{"compound": "In2AlO4", "space_group": "P2/m", "method": "r2SCAN meta-GGA", "E_f [eV per atom]": -2.23}
{"compound": "CuMnOSe", "space_group": "P-1", "method": "r2SCAN+rVV10", "ρ [g cm⁻³]": 5.56, "ΔE vs. competing phases [meV/atom]": 68, "atomisation energy per atom [eV per atom]": 4.35, "total density of states (TDOS) at E_F [per eV per atom]": 0.28}
{"compound": "Ba3CuRu2O9", "space_group": "Cmcm", "method": "r2SCAN meta-GGA", "magnetic moment per atom [μ_B/atom]": 0.00}
{"compound": "Mg3BiAs2P", "space_group": "C2/m", "method": "r2SCAN+rVV10", "E_f [eV per atom]": -0.43}
{"compound": "Ag2CoAlF7", "space_group": "C2/c", "method": "r2SCAN+U", "shear modulus G [GPa]": 28, "elastic modulus (E) [GPa]": 75}
{"compound": "MoFe3Al6Si2", "space_group": "P4/mmm", "method": "r2SCAN meta-GGA", "ρ [g cm⁻³]": 5.12, "ΔE vs. competing phases [meV/atom]": 40, "atomisation energy per atom [eV per atom]": 4.48, "total density of states (TDOS) at E_F [per eV per atom]": 0.17}
{"compound": "LiFe3Ni3SiP3", "space_group": "P-6m2", "method": "r2SCAN meta-GGA", "E_f [eV per atom]": -0.49}
{"compound": "SrRh2Se4", "space_group": "P2/c", "method": "r2SCAN meta-GGA", "E_f [eV per atom]": -1.01}
{"compound": "Rb2HgP", "space_group": "R-3m", "method": "r2SCAN+rVV10", "E_f [eV per atom]": -0.40}
{"compound": "V6Fe12Ga5Ge", "space_group": "Cmmm", "system": "(100) surface", "method": "r2SCAN meta-GGA", "workfunction [eV]": 4.01}
{"compound": "Ru2WO6", "space_group": "C2/m", "method": "r2SCAN meta-GGA", "ρ [g cm⁻³]": 8.54, "ΔE vs. competing phases [meV/atom]": 72, "atomisation energy per atom [eV per atom]": 5.73, "total density of states (TDOS) at E_F [per eV per atom]": 0.40}
{"compound": "MnFe2B", "space_group": "Pnma", "system": "(1 2 1) surface", "method": "DFT (PBEsol)", "surface formation energy [J/m²]": 3.30}
{"compound": "CuTaF8", "space_group": "P2/c", "method": "r2SCAN+rVV10", "ρ [g cm⁻³]": 5.21, "ΔE vs. competing phases [meV/atom]": 28, "atomisation energy per atom [eV per atom]": 4.70}
{"compound": "LaGeO2(PO4)", "space_group": "P21/c", "method": "r2SCAN+rVV10", "magnetic moment per atom [μ_B/atom]": 0.00}
{"compound": "α-PbO2-type SnO2", "space_group": "Pbcn", "method": "r2SCAN+rVV10", "magnetic moment per atom [μ_B/atom]": 0.00}
{"compound": "B22C7", "space_group": "P1", "method": "r2SCAN meta-GGA", "ρ [g cm⁻³]": 2.62, "ΔE vs. competing phases [meV/atom]": 38, "atomisation energy per atom [eV per atom]": 6.62}
{"compound": "Mn16Be8AlSi23", "space_group": "P4mm", "method": "r2SCAN meta-GGA", "volume [Å³ per atom]": 10.6}
{"compound": "CaNiN", "space_group": "P4/mmm", "method": "r2SCAN meta-GGA", "E_f [eV per atom]": -0.73}
{"compound": "LiFeAlH6", "space_group": "R3", "method": "HSE06 hybrid DFT", "calculated minimum direct band gap [eV]": 4.11}
{"compound": "CuIn2Ge2N5", "space_group": "Cc", "method": "r2SCAN meta-GGA", "volume [Å³ per atom]": 12.7}
{"compound": "SrZrAs2", "space_group": "R-3m", "method": "r2SCAN meta-GGA", "shear modulus G [GPa]": 48, "elastic modulus (E) [GPa]": 119}
{"compound": "CaW2O7", "space_group": "P21/c", "system": "no spin", "method": "r2SCAN meta-GGA", "E_f [eV per atom]": -2.57}
{"compound": "Sr3Co2O6", "space_group": "R-3c", "method": "r2SCAN+U", "magnetic moment per atom [μ_B/atom]": 0.00, "expt.": "saturation moment per atom 0.4091 μB (powder, in a saturating field, SQUID magnetometry)"}
{"compound": "TiAg2", "space_group": "P-3m1", "method": "r2SCAN+D4", "magnetic moment per atom [μ_B/atom]": 0.00}
{"compound": "RuIrO5", "space_group": "Cmcm", "method": "r2SCAN+rVV10", "E_f [eV per atom]": -0.84}
{"compound": "Au3IrOF4", "space_group": "P-1", "method": "r2SCAN+rVV10", "volume [Å³ per atom]": 14.5}
{"compound": "CoSn2O2F3", "space_group": "P21/c", "method": "r2SCAN+U+rVV10", "E_f [eV per atom]": -2.04}
{"compound": "A15 Nb3Al", "space_group": "Pm-3n", "method": "DFT (PBEsol)", "ρ [g cm⁻³]": 7.46, "ΔE vs. competing phases [meV/atom]": 38, "total density of states (TDOS) at E_F [per eV per atom]": 1.63, "expt.": "density 7.272 g/cm³ (X-ray)"}
{"compound": "MoF3", "space_group": "Cmcm", "method": "r2SCAN+U", "energy gain ΔE of the spin-spiral (SS) state vs. the lowest collinear state [meV per magnetic atom]": 0.0, "twist rate of the spin spiral [° per nm]": 0, "departure from collinearity between the closest mutually rotated neighbouring moments in the spiral [°]": 0.00}
{"compound": "CoPd5Pb2Bi2Se4", "space_group": "P2/m", "method": "r2SCAN meta-GGA", "volume [Å³ per atom]": 21.3}
{"compound": "Ti2NiB3", "space_group": "Cmcm", "method": "the RPA on formation and cohesion (on r2SCAN's orbitals)", "cohesive energy in the random-phase approximation [eV per atom]": 5.90}
{"compound": "Ag2Ir2O5", "space_group": "R-3m", "method": "r2SCAN meta-GGA", "magnetic moment per atom [μ_B/atom]": 0.19}